PBEsol+D3 run on gamma-cesium lead tribromide, (010) facet, t_film = 7.0 Å finished: ionization energy = 6.07 eV; vs observed: CsPbBr3 (perovskite, Pnma): ionisation energy = 5.5 eV (film, ultraviolet photoelectron spectroscopy)
PBEsol run on GeSi5C5Sn in P3m1, neutral H interstitial defect, relative to the pure elements, supercell of 36 atoms (remark: doubtful: the cells may differ in a second way, such as a distortion that only some of them made, so their differences needn't come from the stated change) finished: defect formation energy = -0.38 eV
PBEsol run on Ba-Hg compound BaHg in Pm-3m, neutral Hg vacancy defect, 32-atom host supercell finished: mean outward shift of the defect site's first shell of neighbours = 0.031 Å, largest shift of a host atom = 0.031 Å
SevenNet-0 (machine-learned potential) run on Hf3GeO8 in P-43m, Zr replacing Hf, on 1 of 6 sublattice sites finished: substitution energy = 0.62 eV